First-principles data

C40 NbSi2 (space group P6222); r²SCAN, at 300 K with vibrations; V(300 K) from r2SCAN with phonon contributions: 14.69 Å3/atom; vs measured: volume 14.60 Å³/atom (diffraction)
Mg$_{9}$Sr$_{8}$Na$_{7}$ (space group R$\bar{3}$m); r²SCAN, at 300 K with vibrations; V(300 K) from r2SCAN with phonon contributions: 36.72 Å3/atom
HfTiCoCu (space group F-43m); r²SCAN, at 300 K with vibrations; V(300 K) from r2SCAN with phonon contributions: 15.32 Å3/atom
Co$_{2}$ZnO$_{4}$ (space group R3m); r²SCAN, at 300 K with vibrations; V(300 K) from r2SCAN with phonon contributions: 9.69 Å3/atom
α-Al$_{2}$O$_{3}$; r²SCAN, at 300 K with vibrations; V(300 K) from r2SCAN with phonon contributions: 8.60 Å3/atom; vs measured: volume 8.49 Å³/atom (298 K, diffraction)
HfCa$_{6}$O$_{8}$ (space group Fm$\bar{3}$m); r²SCAN, at 300 K with vibrations; V(300 K) from r2SCAN with phonon contributions: 14.62 Å3/atom
Zr5ReOs4 (space group R-3m); r²SCAN, at 300 K with vibrations; V(300 K) from r2SCAN with phonon contributions: 17.68 Å3/atom
Al$_{2}$NiMn (space group P4/mmm); r²SCAN, at 300 K with vibrations; V(300 K) from r2SCAN with phonon contributions: 12.90 Å3/atom
UPd₃Se₄ (space group No. 223); r²SCAN, at 300 K with vibrations; V(300 K) from r2SCAN with phonon contributions: 21.70 Å3/atom
GaCrVSc (space group F$\bar{4}$3m); r²SCAN, at 300 K with vibrations; V(300 K) from r2SCAN with phonon contributions: 16.78 Å3/atom
Lu$_{2}$Si$_{2}$O$_{7}$ (space group P2$_{1}$/c); r²SCAN, at 300 K with vibrations; V(300 K) from r2SCAN with phonon contributions: 12.48 Å3/atom; vs measured: Lu2Si2O7 (C2/m): volume 12.51 Å³/atom (293 K, diffraction)
Sc2GeO5 (space group C2/c); r²SCAN, at 300 K with vibrations; V(300 K) from r2SCAN with phonon contributions: 12.79 Å3/atom; vs measured: volume 12.69 Å³/atom (diffraction)